As2Ga5N2Sb (#160)
functional: HSE06
remark: doubtful: it includes the strain energy of another functional's geometry
E_f: -0.02 eV atom⁻¹

GeSc2Se4 (#12)
functional: PBEsol
remark: doubtful
electron effective mass m*: 0.34 m₀

InCrO2 (R-3m)
functional: r2SCAN
magnetic moment: 0.75 Bohr magnetons per atom

Mg6NiPd4Pt (#139), -0.8% uniaxial deformation along [001]
functional: MACE-MPA-0 (machine-learned potential)
remark: doubtful: it relaxed to a cell whose proportions differ from the given one's by over 8%
volume: 15.7 Å3/atom

Hf2PtTa3 (#166), in the unit cell of Hf2V3Pt
functional: HSE06
lowest optical-branch frequency at the BZ center (negative for an imaginary mode): 107.3 1/cm

Al2LiNaSe4 (#82)
functional: PET-OMAD-S+D3(BJ) (machine-learned potential)
remark: doubtful: it relaxed to a cell whose proportions differ from the given one's by over 8%
volume: 23.2 Å3/atom

ZrTeHCl (R3m)
functional: r2SCAN+D3(BJ)
remark: without LO-TO splitting
highest optical phonon frequency at Γ: 1144 1/cm

O6SeTe (#148)
functional: TASK
calculated band gap: 1.84 eV

ZrPdIn2 (P4/mmm)
functional: PBEsol
volume: 19.2 Å3/atom

Br5CaClV (#1)
functional: r2SCAN+rVV10
volume: 29.5 Å3/atom

Zn3Al3Sb2AsSe3 (Cm)
functional: PBEsol
electron effective mass m*: 0.10 m₀

PPbSr (#129)
functional: HSE06
E_f: -0.74 eV atom⁻¹

3R-silver gallate
functional: HSE06
calculated band gap: 2.06 eV
measured: optical gap 2.4 eV (powder, optical onset)

Al6As3P2Sb (#25)
functional: PBEsol
bulk elastic modulus: 73 GPa

AlAsIn2Sb2 (#156), +1% isotropic strain within the (0001) plane
functional: LDA
calculated band gap: 0.00 eV

Fr2CuAgSO3 (Cm)
functional: PBEsol
electron effective mass m*: 1.25 m₀